Calculated properties

Formula	Space group	Case	Functional	Remark	Result	measured
ordered SrS0.25Se0.75	R-3m, No. 166	-	GGA-PBE	-	cell volume per atom 30.4 Å³/atom	-
TaNb5C2N4	C2/m	-	r²SCAN	-	calculated bandgap 0.00 eV	-
GeSi3	P3m1	-3% biaxial strain in the (0001) plane	HSE06@PBE	-	calculated bandgap 0.78 eV	-
Ta2NbC3	P-62c, No. 190	-	GGA-PBEsol	-	crystal density 11.41 g/cm^3; mean nearest-neighbour (NN) spacing 2.153 Å; a 5.245 Å; lattice constant c 5.996 Å; mean distance between the carbon site and the 5 closest atoms 2.176 Å	-
CoNiSi2	Pmn21, No. 31	+2.25% shear strain between [001] and [010]	DFT-LDA	-	DOS within ~0.2 eV of EF 0.322 states/eV per atom; strain-induced change in total energy 2.931 meV per atom; stress in shear 3.670 GPa	-
Hf2GeO6	P-3m1, No. 164	-	optB88-vdW	-	reciprocal of the direction-averaged inverse hole effective mass 1.020 m₀	-
Ca2TiSiO6	P4/mmm	-	MACE-MPA-0 (machine-learned potential)	-	arithmetic mean of the Voigt and Reuss shear moduli 126.3 GPa; modulus of elasticity (Hill average) 311.4 GPa; elastic tensor component C11 386.0 GPa; elastic tensor component C12 101.7 GPa; elastic tensor component C13 114.8 GPa; elastic tensor component C33 319.7 GPa	Ca2TiSiO6 (Fm-3m): shear modulus 109 GPa (ultrasonic interferometry)
Ge2SeTe	P4/mmm	at 1 GPa	DFT-LDA	without LO-TO splitting	maximum zone-center phonon frequency (no LO-TO splitting) 109 cm^-1	-
tantalum pentoxide	Pmmn, No. 59	+0.75% biaxial strain in the (100) plane	GGA-PBE	-	a 3.847 Å; lattice parameter b 13.22 Å; lattice constant c 3.934 Å; crystal density 7.331 g/cm^3; mean nearest-neighbour (NN) spacing 1.914 Å; minimum first-shell distance around O 1.868 Å	unstrained Ta2O5 (rhombic): density 8.2 g/cm³
PtAl2	Fm-3m	on the lattice of PtIn2	MS2	-	DOS within ~0.2 eV of EF 0.446 states/eV per atom; ⟨vF⟩ 9.409 10⁵ m/s	-
CdHgSbCl	P3m1, No. 156	-	AM05	-	enthalpy of formation -0.19 eV per atom	-
lanthanum aluminate	P3m1, No. 156	-	HSEsol	-	calculated bandgap 3.76 eV	LaAlO3 (amorphous): band gap 5.6 eV
Mg2AsI	R3m	-	DFT-LDA	-	enthalpy of formation -0.70 eV per atom	-
YGaN2	R-3m, No. 166	-	GGA-PBEsol	-	elastic tensor component C13 100.0 GPa; elastic tensor component C33 344.6 GPa; elastic tensor component C44 61.72 GPa; Poisson's ratio νH in the Hill approximation 0.387; longitudinal acoustic velocity (polycrystalline average) 6.134 km s⁻¹; polycrystalline shear wave velocity 2.634 km s⁻¹	-
AgCu2In	F-43m, No. 216	at 6 GPa	r2SCAN+SOC	-	DOS within ~0.2 eV of EF 0.248 states/eV per atom; ⟨vF⟩ 13.55 10⁵ m/s	-
ordered InP0.5As0.5	P-4m2, No. 115	-1% biaxial strain in the (100) plane	PET-OMat-S (machine-learned potential)	-	strain-induced change in total energy 1.851 meV per atom; average in-plane normal stress (+ tensile, − compressive) -1.075 GPa	-
alpha-AgGaO2	R-3m	-	PET-OMat-S+D3(BJ) (machine-learned potential)	without LO-TO splitting	maximum zone-center phonon frequency (no LO-TO splitting) 638 cm^-1	highest zone-centre phonon 674 cm⁻¹ (3-layer polytype, powder, Raman)
ordered Sn0.75Si0.25C	P-43m, No. 215	+1% biaxial strain in the (001) plane, other dimensions held	RPBE	doubtful: the k-points may have missed a band edge, or a crossing of bands	effective mass of electrons 0.54 m₀	-
rock-salt CaTe	Fm-3m	-	GW (G₀W₀@PBE)	-	calculated bandgap 2.75 eV	optical gap 4.1 eV
HfSSe	P3m1, No. 156	-	r2SCAN+D3(BJ)	-	effective mass of electrons 0.57 m₀	-
α-PbF2	Pnma	+1% biaxial strain in the (010) plane, other dimensions held	SevenNet-0 (machine-learned potential)	-	strain-induced change in total energy 0.851 meV per atom; average in-plane normal stress (+ tensile, − compressive) 0.783 GPa	-
NaInO	F-43m	-	GGA-PBE	-	crystal density 4.439 g/cm^3; mean nearest-neighbour (NN) spacing 2.654 Å; a 6.128 Å; mean distance between the indium site and the 4 closest atoms 2.654 Å	-
Hf3Zr2S3Se7	P3m1, No. 156	-	MACE-MPA-0+D3(BJ) (machine-learned potential)	-	arithmetic mean of the Voigt and Reuss shear moduli 24.22 GPa; modulus of elasticity (Hill average) 58.13 GPa; elastic tensor component C11 120.9 GPa; elastic tensor component C12 18.03 GPa; elastic tensor component C13 5.57 GPa; elastic tensor component C33 37.84 GPa	-
PbTi2SnS6	P4/mmm, No. 123	-	MACE-MPA-0 (machine-learned potential)	-	enthalpy of formation -0.73 eV per atom	-
In2PSb	P3m1	+1% uniaxial strain along [0001]	GGA-PBE	without LO-TO splitting	maximum zone-center phonon frequency (no LO-TO splitting) 273 cm^-1	-
AuGaCl4	C2/m, No. 12	-	PBE+D3(BJ)	-	calculated min. direct gap 1.309 eV	-
ordered Mg0.4Zn0.6O	R3m, No. 160	-1% uniaxial strain along [0001]	PBEsol+D3	-	cell volume per atom 11.7 Å³/atom	-
Mo3ReS8	Pmm2	-1% biaxial strain in the (010) plane	r2SCAN+D3(BJ)	-	cell volume per atom 17.5 Å³/atom	-
NbWCN	Pmm2, No. 25	-	r²SCAN	-	wavenumber of the lowest-lying optical phonon at the Brillouin zone centre (negative if imaginary) 204.1 cm^-1	-
InGa2AlAs4	Cm, No. 8	-	DFT-LDA	doubtful: the gap is so narrow that the bands may be crossed or inverted	calculated bandgap 0.05 eV	-
ferroelectric orthorhombic hafnium oxide	-	at 8 GPa	r²SCAN	doubtful: it includes the strain energy of another functional's geometry	enthalpy relative to the P42/nmc phase -25.02 meV per atom	-
Mg4Te3Se	P-43m	-	r²SCAN	-	enthalpy of formation -1.15 eV per atom	-